pyrite-type palladium diarsenide, compare: elements | RPBE | V0 (RPBE) 19.11 A^3/atom | formation energy computed using the RPBE functional -0.240 eV per atom [experiment: volume 17.87 Å³/atom (diffraction)]
D022 NbAl3 (I4/mmm), compare: elements | RPBE | V0 (RPBE) 16.30 A^3/atom | formation energy computed using the RPBE functional -0.419 eV per atom
LiSnF₃ (R3m), compare: mixture | RPBE | V0 (RPBE) 23.30 A^3/atom | formation energy computed using the RPBE functional -2.464 eV per atom
Sc₆Rh₈Pt₈Si₇ (Fm3̄m), compare: elements | RPBE | V0 (RPBE) 15.77 A^3/atom | formation energy computed using the RPBE functional -1.007 eV per atom
RbLi₄F₅ (I4₁/amd), compare: mixture | RPBE | V0 (RPBE) 12.60 A^3/atom | formation energy computed using the RPBE functional -2.751 eV per atom
Hf₉Se (P6̄m2), compare: mixture | RPBE | V0 (RPBE) 22.74 A^3/atom | formation energy computed using the RPBE functional -0.184 eV per atom
PaNi₂B₂C (I4/mmm), compare: mixture | RPBE | V0 (RPBE) 11.16 A^3/atom | formation energy computed using the RPBE functional -0.492 eV per atom
La₂MgSb₄ (P4̄m2), compare: elements | RPBE | V0 (RPBE) 31.97 A^3/atom | formation energy computed using the RPBE functional -0.821 eV per atom